formula	space group	system	experimental value	method	remark	result
La3TiAl2O9	P-3m1	at 6 GPa	-	PBEsol	-	atomic volume 11 A^3/atom
IF5	Cmc2_1	+3% biaxial strain in (001), no Poisson relaxation	-	DD-r2SCANH	-	computed Eg^dir 9.858 eV
SrO2	I4/mmm	-1% [100] uniaxial strain	-	LDA	-	computed band gap 2.6 eV
Ni2SiSe4	Fd-3m	-	-	optPBE-vdW	-	N(E) within ~0.4 eV of EF 0.660 states/eV per atom; G_VRH 18.14 GPa; modulus of elasticity (Hill average) 50.41 GPa; stiffness matrix element C11 84.15 GPa; stiffness matrix element C12 71.94 GPa; stiffness matrix element C44 36.11 GPa
Cu6LaAs2	P4/mmm	-	-	PBEsol	-	atomic volume 15 A^3/atom
Al10RhCuNi8	I4/mmm	(001) biaxial strain, ε = +1.5%	-	PBEsol+DMFT	-	computed band gap 0.0 eV
BiPbRb	P6_3mc	(11-20) biaxial strain, ε = +2%	-	PBEsol	-	E_strained − E_unstrained 3.030 meV per atom; average in-plane stress (tensile positive) 0.603 GPa
β-Mn-type Al2Mo3C	-	-1.6% [111] uniaxial strain	unstrained Al2Mo3C (P4132): a = 6.863 Å (polycrystal, X-ray Rietveld refinement)	r2SCAN	-	a-axis lattice constant 6.842 angstrom; theoretical density 7.338 g/cm3; ⟨dNN⟩ 2.276 angstrom; shortest bond length from Al to its first coordination sphere 2.536 angstrom; average strain perpendicular to the loading direction 0.478 %
Au2GdSi2	P4/nmm	-	Au2GdSi2 (I4/mmm): volume 18.30 Å³/atom (diffraction)	r2SCAN	-	atomic volume 19 A^3/atom
CoCeSi	P4/nmm	uniaxial [001] strain of +1.5%, laterally clamped	-	PBEsol	doubtful	N(E) within ~0.2 eV of EF 1.625 states/eV per atom
Ca2TiSnPN3	Pm	-	-	HSE06	doubtful: it includes the strain energy of another functional's geometry	E_form -0.8 eV per atom
Cu5Ni	Cmmm	P = 2.5 GPa	-	HISS	-	N(E) within ~0.2 eV of EF 0.216 states/eV per atom
BSb	P4_2/mnm	under +2.4% shear between [110] and [001]	-	HSE06	-	average electron effective mass 0.34 m0
RbBaRhF6	F-43m	-	-	PBEsol	without LO-TO splitting	highest phonon wavenumber at q = 0 (without LO–TO splitting) 542 cm^-1
Ta2ZnO6	C2	(001) biaxial strain, ε = +1.2%	-	r2SCAN	-	a-axis lattice constant 10.07 angstrom; cell length b 3.896 angstrom; unit cell dimension c 6.267 angstrom; theoretical density 7.648 g/cm3; ⟨dNN⟩ 1.888 angstrom; shortest bond length from O to its first coordination sphere 1.802 angstrom
UNa2F8	I4/mmm	-	-	LAK	-	harmonic average of the effective mass of holes over crystal directions 4.312 m0
WCr2PtC	P4/mmm	-0.5% biaxial strain in the (001) plane	-	LDA	-	magnetic moment per atom 0.0 μB per atom
GaZnLiRh	Pm	+0.75% [001] uniaxial strain	-	PBEsol	-	atomic volume 14 A^3/atom
Rb2CuCrCl6	P-3m1	spins parallel	-	HSE06	-	computed band gap 2.2 eV
BiAgSiSe4	P1	-	-	PET-OMAD-S (machine-learned potential)	-	speed of sound (shear waves, polycrystal) 1.262 km/s; θD^el 141.0 K
GaSeS	Pmna	-	-	HSE06	-	E_form -0.5 eV per atom
La4GeTeSe2	I4/mmm	-	-	SevenNet-0 (machine-learned potential)	-	lowest Γ-point phonon frequency excluding acoustic modes (imaginary reported as negative) 34.44 cm^-1
Al3Mg3Ti2	Pmmm	-	-	r2SCAN	-	theoretical density 2.964 g/cm3; ⟨dNN⟩ 2.859 angstrom; a-axis lattice constant 4.109 angstrom; cell length b 4.202 angstrom; unit cell dimension c 8.098 angstrom; mean bond length between the Mg site and its 12 nearest neighbours 2.924 angstrom
Al5Pt2Nb	I4/mmm	-	-	PBEsol	-	atomic volume 15 A^3/atom
InMnNb2	P4/mmm	(001) biaxial strain, ε = -1.5%	-	PBEsol	-	N(E) within ~0.2 eV of EF 0.763 states/eV per atom; Fermi velocity averaged over the Fermi surface 3.405 10⁵ m/s; E_strained − E_unstrained 8.715 meV per atom; average in-plane stress (tensile positive) -5.459 GPa
ScRbS2	P6_3/mmc	-	-	PBEsol	-	E_form -1.8 eV per atom
Mo5TaTi2	P4/mmm	-	-	r2SCAN	-	E_form -0.1 eV per atom
TiHfAsB	P6_3mc	-	-	r2SCAN	-	bulk modulus B0 150 GPa
Fe5Co5PtNi	Imm2	+1% biaxial strain in the (001) plane	-	PBEsol	-	N(E) within ~0.4 eV of EF 0.863 states/eV per atom; spin polarisation near the Fermi level -59.48 %; largest local magnetic moment (spin contribution) 2.879 Bohr magnetons; E_strained − E_unstrained 0.712 meV per atom; average in-plane stress (tensile positive) 1.005 GPa
skippenite (Bi2Se2Te)	-	(11-20) biaxial strain, ε = +3%	-	r2SCAN+D3(BJ)	-	average electron effective mass 0.16 m0
MnB	Cmcm	(001) biaxial strain, ε = +2%	unstrained MnB (Cmcm): saturation moment per atom 0.77 μB (10 K, vibrating-sample magnetometry)	HISS	-	magnetic moment per atom 1.4 μB per atom
Rh5Co	P-3m1	+1% biaxial strain in the (0001) plane	-	r2SCAN	doubtful	atomic volume 14 A^3/atom